Crystal & Symmetry & System & Functional & Remark & Calculated direct gap E$_{g}$,dir [eV] & experiment \\
\hline
NaSb (001) surface & #14 & 16.4-Å-thick slab & PW91 & - & 0.820 & bulk NaSb (P21/c): band gap = 0.82 eV \\
MoSeTe & #160 & - & PBE+D3(BJ) & - & 1.385 & - \\
LiPbOI (010) surface & #12 & 4.1-Å-thick slab & HSE06@PBE & - & 4.075 & - \\
CdScInO4 & R3m & (11-20) surface, 7.0 Å film & HSE06+D3(BJ) & - & 2.904 & - \\
TaWN$_{2}$ (11-20) surface & #156 & 6.1-Å-thick slab & LDA & doubtful: the gap is so narrow that the bands may be crossed or inverted & 0.120 & - \\
alpha-lithium gallate (11-20) surface & - & 8.7-Å-thick slab & PBEsol & - & 2.782 & bulk LiGaO2 (Pna21): band gap = 5.6 eV (powder, optical band gap) \\
chalcopyrite AgGaS2 & I-42d & - & AM05 & - & 1.226 & band gap = 2.73 eV (chalcopyrite, 300 K) \\
ordered Sc$_{0.5}$Al$_{0.5}$N (11-20) surface & #160 & 11.5-Å-thick slab & HSE06 & - & 2.920 & - \\
GaAlNAs (11-20) surface & #156 & 7.1-Å-thick slab & LDA & - & 0.478 & - \\
rutile (titanium dioxide) & - & - & HSE06 & - & 3.265 & smallest direct gap = 3.2 eV (rutile) \\
α-quartz SiO2 & P3121 & (0001) surface, 7.4 Å film & PBEsol & - & 3.862 & bulk SiO2 (P42/mnm): optical gap = 8.75 eV (single crystal, 290 K, optical absorption threshold) \\
YSc$_{4}$N$_{5}$ (100) surface & #12 & 18.8-Å-thick slab & PBE & - & 0.338 & - \\
GeSi$_{2}$N$_{4}$ (010) surface & #11 & 4.5-Å-thick slab & PBE & - & 0.809 & - \\
ordered Hf$_{0.5}$Ti$_{0.5}$O$_{2}$ (001) surface & #13 & 5.0-Å-thick slab & HSE06 & - & 4.440 & - \\
PtS$_{2}$ (platinum disulfide) & #164 & 2D sheet, thickness of 2 layers & HSEsol & - & 1.832 & - \\
SrAgSeF & P4/nmm & (100) surface, 8.4 Å film & HSE06@PBE & - & 1.669 & - \\
ordered In$_{0.5}$Ga$_{0.5}$Sb (11-20) surface & #156 & 8.9-Å-thick slab & PBE+D3(BJ) & - & 1.259 & bulk In0.5Ga0.5Sb (alloy, F-43m): band gap = 0.34 eV \\
Cu$_{2}$WP$_{2}$Cl$_{2}$ & #42 & 2D sheet, 1 monolayer & PBE0 & - & 2.280 & - \\
K2MgCl4 & I4/mmm & (100) surface, 7.4 Å film & HSE06@PBE & - & 5.886 & - \\
HfZrS3Se & Cm & - & optB88-vdW & - & 0.623 & - \\
scheelite-type hafnium silicate & - & - & PBE & - & 4.989 & - \\
ZrO2 & P42/nmc & (100) surface, 7.2 Å film & LDA & - & 3.291 & ZrO2 (tetragonal, P42/nmc): smallest direct gap = 5.87 eV (film, nanostructure, 5 nm layers in Al2O3 nanolaminate, Al2O3 absorption subtracted, optical transmission and reflection) \\
ordered GeS$_{0.5}$Se$_{0.5}$ & #8 & - & HSEsol & doubtful: the step to a band edge, which was taken from another method's bands, may not hold here & 0.318 & GeS0.5Se0.5 (alloy, Pnma): smallest direct gap = 1.38 eV (polarised absorption and photoreflectance) \\
NaAsF$_{6}$ (sodium hexafluoroarsenate) & - & thin (001)-oriented layer, film thickness ~8 Å, plane indexed on the ordered lattice, Cl replacing the outermost F atoms & LDA & - & 3.477 & - \\